Computed values

HSE06@PBE run on tetragonal potassium tetrachloropalladate (space group P4/mmm, tetragonal) finished: theoretical smallest direct gap = 3.100 eV [experiment: optical gap 1.83 eV (single crystal, 8 K, optical absorption)]
LDA run on tetragonal ordered CoGa₀.₅Al₀.₅ (space group P4/mmm, tetragonal), +1% uniaxial strain along [110] finished: density of states within about 0.2 eV of the Fermi level = 0.527 states/eV per atom, mean Fermi velocity = 2.575 10⁵ m/s
PBE run on Fe3Al3Se4O4 (space group R3m) finished: density = 5.145 g/cm³, mean distance to the nearest neighbour = 2.093 Å, lattice constant a = 6.342 Å, lattice constant c = 17.47 Å, mean distance from the Se site to its 4 nearest neighbours = 2.462 Å
MEAM (force field) run on hcp Co (space group P63/mmc), -3% biaxial strain in the (0001) plane (remark: without LO-TO splitting) finished: top optical phonon = 268 cm⁻¹